tetragonal RuIn3 (P4_2/mnm) by BLYP => energy of formation -0.1 eV per atom
monoclinic RbInS2 (C2/c) by GGA-PBE => energy of formation -1.0 eV per atom
tetragonal KN3 (I4/mcm) by PBE+D3 => energy of formation -0.2 eV per atom [expt.: formation enthalpy -0.33 kcal/mol, or -0.00358 eV/atom]
tetragonal GdC2 (I4/mmm) by r²SCAN => energy of formation -0.3 eV per atom [expt.: formation enthalpy -101.2 kJ/mol (298 K, solid-state galvanic cell)]
hexagonal TaMn2 (P6_3/mmc) by r²SCANh => energy of formation 0.1 eV per atom [expt.: formation enthalpy -43.51 kJ/mol (C14 Laves, MgZn2-type, high-temperature direct synthesis calorimetry)]
A15 V3Ga by HSE06+D3 => energy of formation -0.4 eV per atom
monoclinic K6Yb3P5S20 (C2/c) by revPBE => energy of formation -0.9 eV per atom
orthorhombic TiOCl (Pmmn) by PBE+D3 => energy of formation -2.4 eV per atom [expt.: formation enthalpy -180 kcal/mol (298 K)]
B2 ScAu by r²SCAN+rVV10, corrected for spin-orbit coupling => energy of formation -0.9 eV per atom [expt.: formation enthalpy -152 kJ/mol]
trigonal Ba3Bi2TeO9 (P-3c1) by optB86b-vdW => energy of formation -2.1 eV per atom
rhombohedral Bi2Se3 by GGA-PBEsol => energy of formation -0.4 eV per atom [expt.: formation enthalpy -140.2 kJ/mol (298 K)]
orthorhombic PdSe2 by HSEsol => energy of formation -0.4 eV per atom
L21 Ni2MnGa by GGA-PBEsol => energy of formation -0.3 eV per atom [expt.: formation enthalpy -0.3089 eV/atom (298 K, direct reaction calorimetry)]
farringtonite Mg3(PO4)2 (P2_1/c), at the r2SCAN geometry by RPA => energy of formation -2.9 eV per atom [expt.: formation enthalpy -3780 kJ/mol (powder, 298 K, tabulated thermochemical value)]
rock-salt LiF by MACE-MPA-0 (a learned potential that was trained on PBE), at its own relaxed structure and not DFT's => energy of formation -2.9 eV per atom [expt.: formation enthalpy -147.45 kcal/mol, or -3.197 eV/atom (single crystal, 298.15 K)]
titanite (CaTiSiO5) (C2/c) by B3LYP => energy of formation -3.3 eV per atom [expt.: CaTiSiO5 (sphene): formation enthalpy -3.3727 eV/atom (298 K)]
chalcopyrite CuGaSe2 by BLYP => energy of formation -0.5 eV per atom [expt.: formation enthalpy -316.6 kJ/mol]
cubic TmPt2 (Fd-3m) by AM05 => energy of formation -1.1 eV per atom
orthorhombic CsErZnTe3 (Cmcm) by vdW-DF3-opt2 => energy of formation -1.1 eV per atom
tetragonal zircon BiVO4 (I41/amd) by r²SCANh => energy of formation -2.1 eV per atom
tolbachite (CuCl2) (C2/m) by BEEF-vdW => energy of formation -0.6 eV per atom [expt.: formation enthalpy -220.1 kJ/mol (298 K)]
tetragonal CsAuBr3 perovskite by optB86b-vdW => energy of formation -0.9 eV per atom
cubic BaSnO3 (Pm-3m) by r²SCAN+rVV10 => energy of formation -2.6 eV per atom
NaMnF3 (Pnma) by optB86b-vdW => energy of formation -2.6 eV per atom